First-principles data

At the r²SCAN level, RuSeS (space group P213) (carriers: electrons, per-atom: 0.1) shows a r2SCAN-calculated critical temperature for superconductivity at an electron doping level of 0.1 per atom of 1.5 K, a T_c (anisotropic, r2SCAN, 0.1 e⁻/atom doping) of 1.5 K, a r2SCAN λ_ep at 0.1 e⁻/atom doping of 0.43 and an ω_log (r2SCAN, electron doping of 0.1 e/atom) of 23.7 meV.

When TiPd3 (P63/mmc) is measured, the formation enthalpy is -260 kJ/mol (powder, direct synthesis calorimetry). According to r²SCAN, TiPd3 (space group I4/mmm) has an enthalpy of formation of -0.62 eV atom⁻¹.

At the r²SCAN level, Li11O4(PO4) (space group P-42m, tetragonal) shows a magnetic moment per atom of 0.00 μ_B/atom.

At the r²SCAN+rVV10 level, Rb2PdCl4 (space group P4/mmm) shows an enthalpy of formation of -1.67 eV atom⁻¹.

According to r²SCAN+rVV10 with independent particles and HSE06's gap, where absorption reaches 1 per μm, RbZnP (space group P63/mmc, hexagonal) has an E(α = 1 μm⁻¹) of 1.56 eV.

According to r²SCAN, Li8SrPt (space group R-3) has a V/N of 24.1 Å^3/atom.

At the r²SCAN with independent particles and HSE06's gap level, Na3TlF6 (space group R3, rhombohedral) (gap: HSE06, wavelength: 589, thickness: 500) shows a high-frequency dielectric constant ε_∞ in the independent-particle approximation of 2.10.

According to HSE06, InTaO3 (space group R-3) has a magnetic moment per atom of 0.00 μ_B/atom.

At the r²SCAN+rVV10 level, Mg2GePBr5 (space group P3m1, trigonal) shows an enthalpy of formation of -1.22 eV atom⁻¹.

At the PBEsol with the coupling to phonons level, Li2AgGe2 (space group I41/amd) shows a γ of 3.01 mJ/(mol K²).

According to phonons alone in PBEsol, at 300 K, PbNbS2 (space group P63/mmc) has an electron MFP at 300 K of 17.0 nm.

At the r²SCAN level, Sc2TcPt (space group P4/mmm, tetragonal) (remark: the magnetic order is undecided) shows a maximum on-site magnetic moment of 0.32 μ_B, a net magnetization of 0.05 T, a modulus of the electron spin polarization P(E_F) of 25 % and an energy gain of the FM state over the most stable alternative spin configuration of 3 meV per magnetic atom.

According to r²SCAN+rVV10, for one domain at 0 K, KGeI3 (potassium germanium iodide) (space group Cc, monoclinic) has an unsigned longitudinal piezoelectric modulus d in the c direction of 34.6 pC/N.

According to GW (G0W0 from r²SCAN), Li2Ca4Si2O9 (space group I-42m) has a calculated E_g of 6.43 eV.

At the HSE06 level, ScTiTaO6 (space group P42nm, tetragonal) shows a calculated E_g of 3.93 eV.

At the HSE06 level, MoO2F2·H2O (space group P21/m) shows a calculated E_g of 4.43 eV.

At the r²SCAN level, BaBe2(PO4)2 (space group P-3, trigonal) (remark: without LO-TO splitting) shows a highest Γ-point phonon frequency of 1281 1/cm.

At the r²SCAN+rVV10, from the optical spectrum level, PtTeI (space group P42/mmc, tetragonal) shows an intraband plasma frequency of 4.40 eV.

According to PBEsol, PbInNbS2 (space group R3m, rhombohedral) has a magnetic moment per atom of 0.00 μ_B/atom.

According to r²SCAN, BaAl2F8 (space group I-42m, tetragonal) has a magnetic moment per atom of 0.00 μ_B/atom.

At the r²SCAN, for one domain at 0 K level, Li5Nb5W3O24 (space group R3, rhombohedral) shows an unsigned longitudinal piezoelectric modulus d in the c direction of 9.4 pC/N.

According to r²SCAN+rVV10, Y2O2(CN2) (yttrium oxycyanamide) (space group P-3m1, trigonal) has a V/N of 13.8 Å^3/atom.

At the HSE06 level, KMgP (space group P4/nmm, tetragonal) shows a calculated min. direct gap of 2.54 eV, a ρ of 2.09 g/cm³ and an E_compound − E_competing phases of -164 meV per atom.

At the PBEsol level, KNi2As2 (space group I4/mmm) (wavelength: 633, thickness: 10) shows a smallest principal value of ħω_p of 1.59 eV, an ω_p,mid/ω_p,max (principal values) of 1, a reflectance R at λ = 633 nm of 49 %, a plasmonic quality factor −ε_1/ε_2 at 633 nm of 0.26, a CIE 1976 lightness (L*) of 69 and an a* of 10.

At the r²SCAN level, Sn2AsS (space group R-3m, rhombohedral) shows a magnetic moment per atom of 0.00 μ_B/atom.

At the PBE level, SrPd3B (space group Pm-3m, cubic) shows a V/N of 16.9 Å^3/atom.

According to r²SCAN, LaCoGe (space group P4/nmm) has a calculated E_g of 0.00 eV.

At the HSE06 level, KMgAs (space group P4/nmm, tetragonal) shows a magnetic moment per atom of 0.00 μ_B/atom.

According to PBEsol, Li2Mo3Ir15 (space group R-3m) has a V/N of 13.9 Å^3/atom.

At the PBE level, Sr3CuZnSb3 (space group R3, rhombohedral) shows a V/N of 30.6 Å^3/atom.

At the PBE, averaged at 300 K level, Ag2YBiS4 (space group R-3m, rhombohedral) shows an average effective mass of holes of 0.607 m_e.

According to r²SCAN+rVV10, ZnBe2I4Br2 (space group I-42d) has an enthalpy of formation of -0.80 eV atom⁻¹.